DFT-r2SCAN gives ordered Ba0.5Sr0.5HgSb in P-3m1 (external pressure of 2 GPa) a density of states within about 0.2 eV of the Fermi level of 0.297 states/eV per atom.

When FePt (L1_0, P4/mmm) is measured, the magnetic anisotropy constant is 7 MJ/m³ (K1). When FePt (P4/mmm) is measured, the ordered moment is 2.8 μB (for Fe). DFT (LDA) gives FePt in R-3m a density of states within about 0.2 eV of the Fermi level of 0.802 states/eV per atom, a mean Fermi velocity of 4.324 10⁵ m/s, a spin polarisation near the Fermi level of -32.26 %, a largest spin moment on one atom of 2.682 μB, a magnetocrystalline anisotropy (positive for an easy axis) of 0.367 meV/atom and a magnetocrystalline anisotropy per volume (positive for an easy axis) of 4.478 MJ/m³.